Computed values

Compound & Space group & Case & experiment & Functional & V/N [Å^3/atom] \\
\hline
aluminum nitride & Fm3̄m & ε_[111] = -1.6%, uniaxial & unstrained AlN (P63mc): volume 10.43 Å³/atom (diffraction) & MEAM (force field) & 8.5 \\